Computed values

Ac3Au11 (Immm) | r²SCAN+rVV10 | modulus of elasticity in shear: 23 GPa | elastic modulus (E): 65 GPa
Pt3SnC32S16F48 (#2), non-spin-polarized | r²SCAN+D4 | formation energy per atom: -1.09 eV per atom
Hg3BeTe4 (I-42m) | r²SCAN+rVV10 | crystallographic density Dx: 7.50 g/cm^3 | E_hull (compound itself excluded from the hull): 14 meV/atom | cohesive energy per atom: 2.24 eV per atom
Sc16MnAl47 (#139) | r2SCAN meta-GGA | modulus of elasticity in shear: 81 GPa | elastic modulus (E): 188 GPa
SmTh3N4 (Pm-3m) | r2SCAN meta-GGA | formation energy per atom: -1.75 eV per atom
LiScO2 (#141) | HSE06 hybrid DFT | magnetic moment: 0.00 μ_B/atom
MnFeCo2 (P4/mmm), (112) surface | r2SCAN meta-GGA | surface energy: 2.71 J/m^2
Zr3Ti2Si3 (P63/mcm), (10-12) surface | DFT (PBEsol) | surface energy: 2.30 J/m^2
HgIn2S4 (Fd-3m) | HSE06 hybrid DFT | calculated lowest direct bandgap: 1.78 eV | calculated band gap with SOC: 1.49 eV [observed: smallest direct gap = 1.75 eV (optical reflection), band gap = 2.0 eV (spinel)]
Ca2CoIrO6 (P21/c) | HSE06 hybrid DFT | calculated lowest direct bandgap: 0.97 eV
TiVO3 (#161), (11-20) slab | RPBE | RPBE adsorption energy of O: -1.10 eV | energy of adsorption of CO (GGA-RPBE): -0.91 eV | RPBE adsorption energy difference ΔE_O − ΔE_CO: -0.19 eV
Mg2GaCr3S8 (#166) | HSE06 hybrid DFT | calculated lowest direct bandgap: 2.37 eV
Nd2ThSi4 (#71) | r2SCAN meta-GGA | V/N: 22.5 Å3/atom
HfNb4Sb4 (#87) | DFT (PBEsol) | modulus of elasticity in shear: 63 GPa | elastic modulus (E): 158 GPa
Pr4Sb3Se (#13), (121) slab | r2SCAN meta-GGA | surface energy: 0.54 J/m^2
KZnScTe3 (#63) | HSE06 hybrid DFT | magnetic moment: 0.00 μ_B/atom
Fe8Co2Si (#12) | r2SCAN meta-GGA | magnetic moment: 2.21 μ_B/atom
Fe4GeC12O12S4 (#2) | r²SCAN+rVV10 | magnetic moment: 0.00 μ_B/atom
Ag3ScCl6 (#148) | r2SCAN meta-GGA | ion-clamped dielectric constant (r²SCAN): 4.01
Sr2NdBiO6 (#14) | r²SCAN+rVV10 | formation energy per atom: -2.65 eV per atom
Ca3V2O8 (#12) | r2SCAN meta-GGA | formation energy per atom: -3.09 eV per atom [observed: Ca3V2O8 (R3c): formation enthalpy = -3777.9 kJ/mol (298 K)]
YTa3N6 (P21/m), start: r²SCAN | GW (G0W0 from r²SCAN) | calculated bandgap energy: 1.26 eV
K3AsSe4 (#62) | r2SCAN meta-GGA | formation energy per atom: -0.98 eV per atom
Rh3Zn2Si (#65), (010) slab | PET-MAD | non-dissociative H2 adsorption energy for structures optimised and evaluated with a machine-learning interatomic potential: -0.51 eV